DFT results

Formula & Symmetry & Case & Theory & Remark & Result & measured \\
\hline
BaPb2Te2Se & Immm & on the lattice of SrPb2Te2Se & PBEsol & - & modulus of rigidity (Hill average) 20.79 GPa; VRH Young's modulus 55.06 GPa; VRH Poisson's ratio 0.325; longitudinal wave velocity of the polycrystalline aggregate 3.260 km s⁻¹; transverse sound velocity v_t of the polycrystalline aggregate 1.662 km s⁻¹ & - \\
K₂LiMnH₆ & P3̄m1 & - & PET-OMat-S (machine-learned potential) & - & modulus of rigidity (Hill average) 10.42 GPa; VRH Young's modulus 25.27 GPa; single-crystal elastic constant C11 38.89 GPa; single-crystal elastic constant C12 7.22 GPa; single-crystal elastic constant C13 -4.71 GPa; single-crystal elastic constant C33 58.60 GPa & - \\
La3Cu4In4 & I-43m & - & PET-OMat-S (machine-learned potential) & - & modulus of rigidity (Hill average) 23.57 GPa; VRH Young's modulus 63.20 GPa; single-crystal elastic constant C11 87.61 GPa; single-crystal elastic constant C12 55.34 GPa; single-crystal elastic constant C44 30.39 GPa; VRH Poisson's ratio 0.341 & - \\
LiAgScAlS4 & I-4 & - & PET-OMat-S (machine-learned potential) & - & modulus of rigidity (Hill average) 13.72 GPa; VRH Young's modulus 37.53 GPa; single-crystal elastic constant C11 60.23 GPa; single-crystal elastic constant C12 42.97 GPa; single-crystal elastic constant C13 40.73 GPa; single-crystal elastic constant C33 57.56 GPa & - \\
CdPb₄Se₅ & I4/mmm & on the lattice of CdSn4Se5 & r2SCAN & - & modulus of rigidity (Hill average) 29.23 GPa; VRH Young's modulus 76.39 GPa; single-crystal elastic constant C11 105.7 GPa; single-crystal elastic constant C12 69.66 GPa; single-crystal elastic constant C13 21.68 GPa & - \\
Nb₄Ag & I4/m & - & SevenNet-l3i5 (machine-learned potential) & - & modulus of rigidity (Hill average) 30.92 GPa; VRH Young's modulus 86.50 GPa; single-crystal elastic constant C11 179.4 GPa; single-crystal elastic constant C12 107.6 GPa; single-crystal elastic constant C13 130.9 GPa; single-crystal elastic constant C33 193.8 GPa & - \\
Mn₂Fe₃Ni₂ & I4mm & - & MACE-MPA-0 (machine-learned potential) & - & modulus of rigidity (Hill average) 87.15 GPa; VRH Young's modulus 220.6 GPa; single-crystal elastic constant C11 297.3 GPa; single-crystal elastic constant C12 37.82 GPa; single-crystal elastic constant C13 120.4 GPa; single-crystal elastic constant C33 265.7 GPa & - \\
RbCdCl2Br & P4/mmm & on the lattice of CsCdCl2Br & PBEsol & - & modulus of rigidity (Hill average) 13.23 GPa; VRH Young's modulus 34.66 GPa; single-crystal elastic constant C11 56.04 GPa; single-crystal elastic constant C12 18.51 GPa; single-crystal elastic constant C13 17.01 GPa & - \\
LaGaB₂O₆ & R3̄ & on the lattice of YGaB2O6 & PBEsol & - & modulus of rigidity (Hill average) 53.35 GPa; VRH Young's modulus 147.7 GPa; single-crystal elastic constant C11 380.5 GPa; single-crystal elastic constant C12 196.4 GPa; single-crystal elastic constant C13 170.6 GPa & - \\
Ca₃NbAu₄ & P4/mmm & - & PET-MAD-S 1.6 (machine-learned potential) & - & modulus of rigidity (Hill average) 20.57 GPa; VRH Young's modulus 56.12 GPa; single-crystal elastic constant C11 81.58 GPa; single-crystal elastic constant C12 67.76 GPa; single-crystal elastic constant C13 55.43 GPa; single-crystal elastic constant C33 98.51 GPa & - \\
Nb5VCoAg & Pmm2 & - & PET-OMat-S (machine-learned potential) & - & modulus of rigidity (Hill average) 57.68 GPa; VRH Young's modulus 155.3 GPa; VRH Poisson's ratio 0.346; longitudinal wave velocity of the polycrystalline aggregate 5.383 km s⁻¹; transverse sound velocity v_t of the polycrystalline aggregate 2.609 km s⁻¹; θ_D from the mean sound velocity 341.4 K & - \\
Sc₄SbS₃ & I4/mmm & - & MACE-MPA-0 (machine-learned potential) & - & modulus of rigidity (Hill average) 49.06 GPa; VRH Young's modulus 122.2 GPa; single-crystal elastic constant C11 191.5 GPa; single-crystal elastic constant C12 19.72 GPa; single-crystal elastic constant C13 23.08 GPa; single-crystal elastic constant C33 206.7 GPa & - \\
PtPd15 & P-6m2 & - & EAM (force field) & - & modulus of rigidity (Hill average) 51.98 GPa; VRH Young's modulus 143.1 GPa; single-crystal elastic constant C11 281.6 GPa; single-crystal elastic constant C12 170.6 GPa; single-crystal elastic constant C13 132.6 GPa; single-crystal elastic constant C33 299.9 GPa & - \\
ordered Ba₀.₇₅Ca₀.₂₅O & Cmmm & - & rigid-ion Morse (force field) & - & modulus of rigidity (Hill average) 33.84 GPa; VRH Young's modulus 86.65 GPa; VRH Poisson's ratio 0.280; longitudinal wave velocity of the polycrystalline aggregate 4.415 km s⁻¹; transverse sound velocity v_t of the polycrystalline aggregate 2.439 km s⁻¹; θ_D from the mean sound velocity 304.1 K & - \\
ordered ZnSnAs₁.₅P₀.₅ & C2 & - & PET-OMat-S (machine-learned potential) & - & modulus of rigidity (Hill average) 30.81 GPa; VRH Young's modulus 77.82 GPa; VRH Poisson's ratio 0.263; longitudinal wave velocity of the polycrystalline aggregate 4.345 km s⁻¹; transverse sound velocity v_t of the polycrystalline aggregate 2.464 km s⁻¹; θ_D from the mean sound velocity 277.0 K & - \\
TaMo₃ & Fm3̄m & - & EAM (force field) & - & modulus of rigidity (Hill average) 108.5 GPa; VRH Young's modulus 285.3 GPa; single-crystal elastic constant C11 403.6 GPa; single-crystal elastic constant C12 183.7 GPa; single-crystal elastic constant C44 107.5 GPa; VRH Poisson's ratio 0.315 & - \\
antifluorite dimagnesium germanide & - & on the lattice of Mg2Si & PBEsol & - & modulus of rigidity (Hill average) 44.75 GPa; VRH Young's modulus 106.1 GPa; single-crystal elastic constant C11 117.4 GPa; single-crystal elastic constant C12 25.75 GPa; single-crystal elastic constant C44 44.04 GPa; VRH Poisson's ratio 0.186 & unstrained Mg2Ge (Fm-3m): shear modulus = 46.8 GPa (Voigt average from measured stiffnesses), C11 = 117.9 GPa, C12 = 23 GPa (sound velocities), C44 = 46.5 GPa (sound velocities) \\
Y4Au3Zn & P4/mmm & - & PET-OMAD-S (machine-learned potential) & - & modulus of rigidity (Hill average) 33.83 GPa; VRH Young's modulus 88.90 GPa; single-crystal elastic constant C11 116.9 GPa; single-crystal elastic constant C12 63.22 GPa; single-crystal elastic constant C13 60.91 GPa; single-crystal elastic constant C33 113.8 GPa & - \\
BaAs & P6₃/mmc & - & MACE-MPA-0 (machine-learned potential) & - & modulus of rigidity (Hill average) 20.98 GPa; VRH Young's modulus 53.79 GPa; single-crystal elastic constant C11 67.95 GPa; single-crystal elastic constant C12 36.65 GPa; single-crystal elastic constant C13 18.61 GPa; single-crystal elastic constant C33 86.42 GPa & - \\
Ti₅Mo₄Ir & P4/mmm & - & MACE-MPA-0 (machine-learned potential) & - & modulus of rigidity (Hill average) 25.38 GPa; VRH Young's modulus 72.03 GPa; single-crystal elastic constant C11 203.8 GPa; single-crystal elastic constant C12 128.8 GPa; single-crystal elastic constant C13 107.9 GPa; single-crystal elastic constant C33 233.1 GPa & - \\
beta1-potassium hexafluorouranate(IV) & - & - & PET-OMat-S (machine-learned potential) & - & modulus of rigidity (Hill average) 18.16 GPa; VRH Young's modulus 48.03 GPa; single-crystal elastic constant C11 68.22 GPa; single-crystal elastic constant C12 34.96 GPa; single-crystal elastic constant C13 23.31 GPa; single-crystal elastic constant C33 109.6 GPa & - \\
Mg₃ZnN₂O & P4/mmm & - & PBEsol & - & modulus of rigidity (Hill average) 68.80 GPa; VRH Young's modulus 174.5 GPa; single-crystal elastic constant C11 263.8 GPa; single-crystal elastic constant C12 22.63 GPa; single-crystal elastic constant C13 62.73 GPa & - \\
MoCoPd₂ & P4/mmm & - & EAM (force field) & - & modulus of rigidity (Hill average) 36.06 GPa; VRH Young's modulus 101.0 GPa; single-crystal elastic constant C11 181.3 GPa; single-crystal elastic constant C12 171.4 GPa; single-crystal elastic constant C13 152.7 GPa; single-crystal elastic constant C33 210.8 GPa & - \\
ordered Si₀.₅Sn₀.₅ & P3m1 & - & PET-OMat-S (machine-learned potential) & - & modulus of rigidity (Hill average) 35.11 GPa; VRH Young's modulus 86.01 GPa; single-crystal elastic constant C11 101.8 GPa; single-crystal elastic constant C12 32.98 GPa; single-crystal elastic constant C13 21.62 GPa; single-crystal elastic constant C33 113.0 GPa & - \\
CaSb₄ & P2₁/c & - & PET-MAD-S 1.6 (machine-learned potential) & - & modulus of rigidity (Hill average) 12.15 GPa; VRH Young's modulus 32.15 GPa; VRH Poisson's ratio 0.323; longitudinal wave velocity of the polycrystalline aggregate 3.092 km s⁻¹; transverse sound velocity v_t of the polycrystalline aggregate 1.582 km s⁻¹; θ_D from the mean sound velocity 159.7 K & - \\
oxygen & C2/c & - & r2SCAN+D3(BJ) & doubtful: it relaxed to a cell whose proportions differ from the given one's by over 8% & modulus of rigidity (Hill average) 3.10 GPa; VRH Young's modulus 7.89 GPa; ΔE (vs. Cmcm phase) 137.1 meV/atom; VRH Poisson's ratio 0.271 & - \\
GdYSb₂ & R3̄m & - & PET-OMat-S (machine-learned potential) & - & modulus of rigidity (Hill average) 30.17 GPa; VRH Young's modulus 76.57 GPa; single-crystal elastic constant C11 93.63 GPa; single-crystal elastic constant C12 30.14 GPa; single-crystal elastic constant C13 42.05 GPa; single-crystal elastic constant C33 81.33 GPa & - \\
Mo₃Pt₅ & Cmmm & - & SevenNet-0 (machine-learned potential) & - & modulus of rigidity (Hill average) 63.24 GPa; VRH Young's modulus 175.6 GPa; ΔE (vs. P4/mmm phase) 74.44 meV/atom; VRH Poisson's ratio 0.389; longitudinal wave velocity of the polycrystalline aggregate 4.530 km s⁻¹; transverse sound velocity v_t of the polycrystalline aggregate 1.934 km s⁻¹ & - \\
ordered Ga₀.₈₇₅Al₀.₁₂₅S & P3m1 & - & rVV10 & - & modulus of rigidity (Hill average) 20.47 GPa; VRH Young's modulus 51.55 GPa; single-crystal elastic constant C11 106.9 GPa; single-crystal elastic constant C12 29.21 GPa; single-crystal elastic constant C13 11.87 GPa & - \\
Nb₈Si & I4/mmm & - & MACE-MPA-0 (machine-learned potential) & doubtful: the cell is unstable against strain in DFT & modulus of rigidity (Hill average) 31.74 GPa; VRH Young's modulus 89.90 GPa; single-crystal elastic constant C11 217.6 GPa; single-crystal elastic constant C12 181.7 GPa; single-crystal elastic constant C13 137.1 GPa; single-crystal elastic constant C33 262.1 GPa & - \\
Sc₃Rh₂Pt & P4/mmm & - & PET-OMAD-S (machine-learned potential) & - & modulus of rigidity (Hill average) 39.25 GPa; VRH Young's modulus 107.7 GPa; single-crystal elastic constant C11 174.3 GPa; single-crystal elastic constant C12 117.8 GPa; single-crystal elastic constant C13 128.1 GPa; single-crystal elastic constant C33 159.4 GPa & - \\
SnMg2F6 & P-62m & - & SevenNet-0 (machine-learned potential) & - & modulus of rigidity (Hill average) 22.27 GPa; VRH Young's modulus 59.18 GPa; single-crystal elastic constant C11 94.88 GPa; single-crystal elastic constant C12 50.73 GPa; single-crystal elastic constant C13 35.00 GPa; single-crystal elastic constant C33 90.04 GPa & - \\